Computed values

TiSSe (P63mc) by r²SCAN+D3(BJ) => V/N 20.7 Å³ per atom
bismuthinite (Bi₂S₃) (Pnma), -0.8% uniaxial strain along [001] by r²SCAN+D3(BJ) => V/N 24.9 Å³ per atom [experiment: unstrained Bi2S3 (Pnma): volume 25.35 Å³/atom (diffraction)]